DFT results

crystal; space group; theory; result; lab value
Ga2AlNAs2; I-4m2, tetragonal; TPSS; calculated band gap 0.00 eV; -
ZnTe; P63mc, hexagonal; GGA-PBE; calculated minimum direct band gap 1.015 eV; ZnTe (F-43m): band gap = 2.26 eV
Zr3Si3N8; R3, rhombohedral; BLYP; electron effective mass m* 1.00 mₑ; -
pyrite-type RuS2; Pa-3; HSE06 hybrid DFT; calculated band gap 1.59 eV; band gap = 1.3 eV (indirect)